Calculated properties

HSE06 hybrid DFT predicts that rhombohedral HgHfO₃ (R3̄c) has a calculated band gap of 2.88 eV.
PBEsol+DMFT predicts that tetragonal Pd₂AgGa (I4/mmm) has a calculated band gap of 0.00 eV.
HSE06 hybrid DFT predicts that tetragonal lithium tetrachlorozincate (P4̄2m) has a calculated band gap of 6.15 eV.
HSE06 hybrid DFT predicts that rhombohedral silicon phosphide (R3m) has a calculated band gap of 0.88 eV. When SiP (Cmc21) is measured, the band gap is 1.71 eV.
DSH gives monoclinic CaPbC₄N₄S₄ (C2) a calculated band gap of 4.75 eV.
DD-r2SCANH predicts that wurtzite beryllium selenide (P6₃mc) (+1.5% shear strain between [1-100] and [11-20]) has a calculated band gap of 4.58 eV. Experimentally, unstrained BeSe (F-43m) has a band gap of 4.2 eV.
HSE06 hybrid DFT predicts that orthorhombic Ga₅PAs₂Sb₂ (Imm2) has a calculated band gap of 0.82 eV.
PBEsol+U predicts that orthorhombic Mg₂CdZnTe₄ (Pmm2) has a calculated band gap of 1.53 eV.